Calculated properties

| crystal | symmetry | system | theory | remark | result | observed |
|---|---|---|---|---|---|---|
| Al$_{2}$InScO$_{6}$ | Cm, No. 8 | - | PBEsol | - | bulk modulus B$_{0}$ 174 GPa | - |
| kesterite CZGeS | I$\bar{4}$, No. 82 | - | PBEsol | - | E$_{onset}$ (α = 10 μm⁻¹) 1.482 eV; reflectivity R(λ = 589 nm) 26.58 %; refractive index at 589 nm 2.785; k at 589 nm 0.921; refractive index at 193 nm 2.438; k at 193 nm 2.156 | refractive index 2.65 (at 886 nm, variable-angle spectroscopic ellipsometry) |
| 2H-copper(I) aluminate | - | +1.5% equibiaxial strain in (10$\bar{1}$0) | r²SCAN | - | effective mass of electrons 0.68 m_0 | - |
| Pb5GeSe3S3 | P4/mmm | - | PET-MAD-S 1.6 (machine-learned potential) | - | bulk modulus B$_{0}$ 53 GPa | - |
| Pb2AuCuS2F2 | P-4m2 | - | HSE06 | - | theoretical electronic band gap 1.80 eV | - |
| MgHg7S4Se4 | P3m1 | +1.2% biaxial strain in the (11-20) plane | N12 | - | strain energy 1.559 meV/atom; ⟨σ$_{∥}$⟩ (tension positive) 0.863 GPa | - |
| ordered Ta$_{0.75}$Nb$_{0.25}$ | Cmcm, No. 63 | - | WC | - | density of electronic states g(E) within roughly 0.2 eV on either side of the Fermi level 1.356 states/eV per atom | - |
| PtSnMoTe$_{6}$ | Cm, No. 8 | - | r²SCAN | - | theoretical electronic band gap 0.00 eV | - |
| AlCo$_{5}$ | P$\bar{6}$2m, No. 189 | under 8 GPa pressure | MEAM (force field) | - | cell volume per atom 11.2 Å^3/atom | - |
| CrCdKBr$_{6}$ | P312, No. 149 | +1% equibiaxial strain in (0001) | HSE06 | - | lattice parameter a 6.990 Å; lattice parameter c 7.205 Å; crystallographic density D$_{x}$ 3.720 g/cc; average distance from each atom to its closest neighbor 2.649 Å; shortest Br–X distance (X in the first shell) 2.527 Å; longest Br–neighbour distance in the first coordination sphere 2.795 Å | - |
| AlFe$_{2}$Hf | Fm$\bar{3}$m, No. 225 | uniaxial strain ε = -2% along [110] | HISS | - | theoretical electronic band gap 0.00 eV | - |
| CsCl-type GaCo | - | +1.5% equibiaxial strain in (111) | r²SCAN | - | cell volume per atom 11.7 Å^3/atom | unstrained GaCo (Pm-3m): volume 11.98 Å³/atom (diffraction) |
| GaBr$_{2}$I | C2/m, No. 12 | - | LDA | doubtful: it includes the strain energy of another functional's geometry | ΔE$_{f}$ -0.97 eV atom⁻¹ | - |
| VS$_{2}$H | R3m, No. 160 | in the unit cell of TaS$_{2}$H | r2SCAN+D3(BJ) | - | average distance from each atom to its closest neighbor 2.182 Å; V-site bond length averaged over the 3 nearest neighbours 1.918 Å | - |
| GaV$_{2}$S$_{4}$ | I4$_{1}$/amd, No. 141 | uniaxial strain ε = -1% along [110] | PBEsol | - | theoretical electronic band gap 0.00 eV | - |
| NiFeCu$_{2}$Zr$_{8}$ | P422, No. 89 | - | r²SCAN | - | cell volume per atom 18.7 Å^3/atom | - |
| C$_{2}$N$_{2}$S$_{3}$ | Pnma, No. 62 | - | evGW@r2SCAN | - | theoretical lowest direct bandgap 5.633 eV | - |
| Mg$_{2}$PbCl$_{6}$ | P$\bar{3}$1m, No. 162 | +1.12% [1$\bar{1}$00]/[11$\bar{2}$0] shear strain | r²SCAN | - | theoretical lowest direct bandgap 4.760 eV | - |
| InCr$_{6}$P | Pm$\bar{3}$, No. 200 | - | MS1 | - | cell volume per atom 12.1 Å^3/atom | - |
| CuSrF$_{4}$ | I4$_{1}$/a, No. 88 | - | optB88-vdW | - | magnetic moment 0.17 μB per atom | - |
| Fe$_{2}$Pr$_{2}$O$_{3}$Se$_{2}$ | I4/mmm, No. 139 | - | PBEsol | - | cell volume per atom 15.4 Å^3/atom | - |
| C$_{3}$H$_{6}$N$_{6}$O$_{5}$ | P2$_{1}$/c, No. 14 | under 1.5 GPa pressure | rVV10 | without LO-TO splitting | highest optical phonon frequency at Γ 3472 1/cm | - |
| SnPbFe$_{2}$Mn$_{4}$ | P$\bar{4}$m2, No. 115 | - | SevenNet-l3i5 (machine-learned potential) | not the ground state; doubtful: it relaxed to a cell whose proportions differ from the given one's by over 8% | bulk modulus B$_{0}$ 105 GPa | - |
| YGeNO$_{2}$ | Imma, No. 74 | - | SevenNet-l3i5+D3(BJ) (machine-learned potential) | - | cell volume per atom 10.9 Å^3/atom | - |
| ZnCu$_{2}$O$_{3}$ | P$\bar{3}$m1, No. 164 | - | LDA | - | density of electronic states g(E) within roughly 0.2 eV on either side of the Fermi level 0.673 states/eV per atom | - |
| SnTi | I4/mmm, No. 139 | - | PET-MAD-S 1.6 (machine-learned potential) | - | cell volume per atom 21.8 Å^3/atom | - |
| Sn4Ge4SeSTe6 | Pm | +2% isotropic strain within the (001) plane | r²SCAN | - | strain energy 0.512 meV/atom; ⟨σ$_{∥}$⟩ (tension positive) -0.383 GPa | - |
| La4SnPbO10 | P2/m | +4.5% uniaxial strain along [010] | r2SCAN+rVV10 | - | directionally averaged hole effective mass (harmonic mean) 1.918 m_0; strain energy 18.71 meV/atom; σ$_{uniaxial}$ (tensile > 0) 9.598 GPa | - |
| NaCl-type gallium monophosphide | - | - | PBEsol | - | ΔE$_{f}$ -0.06 eV atom⁻¹ | GaP (F-43m): formation enthalpy -24 kcal/mol (298 K) |
| barium platinate | P6$_{3}$22, No. 182 | - | r2SCAN+D3(BJ) | - | ΔE$_{f}$ -1.69 eV atom⁻¹ | - |
| Ti2TaMoRh2 | P4mm | - | BLYP | - | ΔE$_{f}$ -0.44 eV atom⁻¹ | - |
| Mg4Zn4Se7Te | P3m1 | - | PET-OMat-S (machine-learned potential) | without LO-TO splitting | highest optical phonon frequency at Γ 327 1/cm | - |